formula, symmetry, system, experiment, method, remark, result
BiCd2PO6, Cmc21, -, -, HSE06, -, calculated band-gap energy 3.92 eV
Ca3Al3Ge2NbO14, P321, -, -, MACE-MPA-0 (machine-learned potential), -, bulk modulus B_0 98 GPa
PbV2O6, P-31m, -, -, CHGNet 0.3.0 (machine-learned potential), without LO-TO splitting, highest optical phonon frequency at Γ 759 cm-1
Cl, Cmce, at 3 GPa, "Cl (Cmce): a = 6.24, b = 4.48, c = 8.26 Å (113 K, diffraction, on the paper's own axes); Cl2 (orthorhombic, Cmce) at ambient pressure: density 2030 kg/m³, or 2.03 g/cm³", HSE06+D3, -, lattice parameter a 5.964 Å; b 4.006 Å; unit cell dimension c 7.949 Å; ρ 2.479 g/cm3; average nearest-neighbour interatomic distance 1.970 Å; d_min(Cl–first shell) 1.970 Å
Pd2Co3Ni2 intermetallic, R3m, ε_biax = -2% in the (11-20) plane, -, MACE-MPA-0 (machine-learned potential), -, E_strain 11.42 meV per atom; average in-plane stress (σ_xx + σ_yy)/2 (tensile > 0) -7.490 GPa
RuCoPtPd, Pmmm, on the lattice of FeCoPtPd, -, r2SCAN-L, -, N(E) within ~0.2 eV of E_F 1.244 states/eV per atom; mean Fermi speed 3.206 10⁵ m/s; spin polarization P close to the Fermi level -19.54 %; highest spin moment of any atom 1.879 Bohr magnetons
HfPo, F-43m, -, -, PBEsol, without LO-TO splitting, highest optical phonon frequency at Γ 138 cm-1
NaKPH, P3m1, under uniaxial strain of +1.5% in the [11-20] direction, -, HSE06, -, average electron effective mass 0.29 m₀